Rb4HClBr2 (P2/m), -3% uniaxial strain along [001] | HSE06 | lowest optical phonon at the zone centre (negative if imaginary) 34.68 cm⁻¹
Rh10SnPb (C2/m), -1% [100] uniaxial strain | PET-OMat-S (machine-learned potential) | volume 15.2 Å³/atom
Ge2Sn4Se5Te (P3m1) | r2SCAN (remark: doubtful) | hole mass (harmonic mean over directions) 0.180 m_e
MgSiPBi (I212121) | r2SCAN | volume 26.1 Å³/atom
TaNb5N3 (Cm) | optB88-vdW (remark: doubtful: it includes the strain energy of another functional's geometry) | formation energy -1.10 eV/atom
ordered BeSe0.5S0.5 (Cmmm) | LDA | hole mass (harmonic mean over directions) 0.568 m_e
Si2STe2Se (Cm) | AFQMC | cohesive energy 3.647 eV/atom
Bi3GaO (Pm-3m) | PBEsol | formation energy -0.07 eV/atom
FeB-type hafnium monosilicide | r2SCAN | lattice constant a 6.864 Å | lattice constant b 3.774 Å | lattice constant c 5.226 Å | density 10.14 g/cm³ | mean distance to the nearest neighbour 2.578 Å | shortest distance from Si to its first shell of neighbours 2.454 Å; vs experimental value: a = 6.889, b = 3.772, c = 5.223 Å (diffraction, on the paper's own axes), density = 10.28 g/cm³ (X-ray)
Pt2Ni4AlGe5 (I4/mmm) | r2SCAN | density 10.44 g/cm³ | mean distance to the nearest neighbour 2.559 Å | lattice constant a 4.190 Å | lattice constant c 18.39 Å | mean distance from the Pt site to its 14 nearest neighbours 2.864 Å
aluminum monoselenide (C2/m) | rev-vdW-DF2 | lowest optical phonon at the zone centre (negative if imaginary) 111.1 cm⁻¹
Mn2CoGa (F-43m), +3.6% (001) biaxial strain, out-of-plane dimension fixed | SevenNet-l3i5 (machine-learned potential) | energy relative to the unstrained cell 14.78 meV/atom | mean in-plane stress, positive in tension 5.137 GPa
AlBN2 (Pm) | r2SCAN+rVV10 | lowest optical phonon at the zone centre (negative if imaginary) 285.2 cm⁻¹ | mean lattice thermal conductivity at 300 K 75.20 W/(m K) | mean lattice thermal conductivity at 300 K with a single isotope of each element 76.12 W/(m K)
Cu6Zn2N (Fm-3m) | rev-vdW-DF2 | volume 11.9 Å³/atom
MgAgZn2Se4 (I-42m) | PBEsol | formation energy -0.56 eV/atom
MoSiGe (P3212), +1.5% biaxial strain in the (0001) plane, other dimensions held | PET-MAD-S 1.6 (machine-learned potential) | energy relative to the unstrained cell 7.195 meV/atom | mean in-plane stress, positive in tension 5.226 GPa
ordered WGe0.25Si1.75 (P4mm) | PBEsol | formation energy -0.39 eV/atom
ordered GaSe0.75S1.25 (P1), biaxial ε∥ = -1.2%, (001) plane | PBEsol | volume 22.3 Å³/atom
Cu2AgNi3O6 (C2/m) | PBEsol (remark: doubtful: the cell and its end members may not have kept one structure) | energy of mixing from CuNiO2 and AgNiO2 in the C2/m structure 46.23 meV/atom
Ru2PtNi (Cmmm), biaxial ε∥ = +2.4%, (100) plane | LDA | density of states within about 0.2 eV of the Fermi level 1.518 states/eV per atom | mean Fermi velocity 3.445 10⁵ m/s | energy relative to the unstrained cell 22.63 meV/atom | mean in-plane stress, positive in tension 11.42 GPa
NaLiAu2F8 (C2/m) | TASK (remark: doubtful) | hole mass (harmonic mean over directions) 3.861 m_e
LiCuAl2SeTe3 (P1) | PBEsol | mean electron effective mass 0.18 m_e
GaAl3PAs3 (Cm), biaxial ε∥ = -1.5%, (010) plane | PBEsol | theoretical band gap 1.16 eV
delafossite silver aluminum oxide (R-3m), at 12 GPa | r2SCAN (remark: doubtful: the k-mesh, or the interpolation on it, may be too coarse) | mean linear thermal expansion coefficient at 300 K 3.805 10⁻⁶/K | mean Grüneisen parameter at 300 K 0.917